Computed values

Formula, Symmetry, Case, expt., Theory, Remark, Highest phonon wavenumber at q = 0 (without LO–TO splitting) [cm^-1]
Ga₃AlN₄, P3m1, uniaxial strain ∥ [0001]: -1.5%, -, DFT-PBE, without LO-TO splitting, 753
beta-carborundum, -, (111) in-plane biaxial strain of -1%, "unstrained SiC (3C (zinc blende), F-43m): highest zone-centre phonon 797.5 cm⁻¹ (292 K, FTIR reflectance)", DFT-PBEsol, without LO-TO splitting, 807
SnSeTe, -, sheet, -, optB88-vdW, without LO-TO splitting, 213
WRh, P4/mmm, -, -, DFT-r2SCAN, without LO-TO splitting, 181
Li₂MgPb, Fm3̄m, at the lattice parameters of Li₂CdPb, -, MACE-MPA-0 (machine-learned potential), without LO-TO splitting, 279
BaSnSO₆, F4̄3m, -, -, DFT-r2SCAN, without LO-TO splitting, 768
CdZnSe₂, R3m, -, -, Stillinger-Weber (force field), without LO-TO splitting, 318
SnSi5, P3m1, -1% biaxial strain in the (0001) plane, -, PET-MAD-S 1.6 (machine-learned potential), without LO-TO splitting, 497
LiAg2Al, P4/mmm, +1% biaxial strain in the (001) plane, -, MACE-MPA-0 (machine-learned potential), without LO-TO splitting, 328
Zr2SnO3, P-6m2, -, -, MACE-MPA-0 (machine-learned potential), doubtful: it relaxed to a cell whose proportions differ from the given one's by over 8%; without LO-TO splitting, 446
Hf₂CN, P3̄m1, -, -, DFT-PBE, without LO-TO splitting, 700
B2 LiMg, Pm-3m, at 6 GPa, -, DFT-PBE, without LO-TO splitting, 385
TlI, -, "sheet, +3% biaxial strain in its plane", -, r2SCAN+rVV10, without LO-TO splitting, 95
InAlO₃, R3̄c, -, -, MACE-MPA-0 (machine-learned potential), without LO-TO splitting, 667
NaLiSO₄ (sodium lithium sulfate), P6₃, -, -, DFT-PBE, without LO-TO splitting, 1160
Ta₆BSi₂, P6̄2m, -, -, PET-OMat-S (machine-learned potential), without LO-TO splitting, 617